Experiment gives HfO2 (Pbca) a volume of 11.04 Å³/atom (diffraction). With CHGNet 0.3.0 (machine-learned potential), we obtain for orthorhombic-I HfO2 (Pbca) a mean atomic volume of 11.7 A^3/atom.
With GGA-PBE, we obtain for ordered Ge₀.₅Si₂.₅N₄ (#6) (-1.5% biaxial strain in the (001) plane) a directionally averaged hole effective mass (harmonic mean) of 1.196 m0, a ΔE vs. the undeformed cell of 6.818 meV per atom and a ⟨σ_∥⟩ (tension positive) of -6.690 GPa.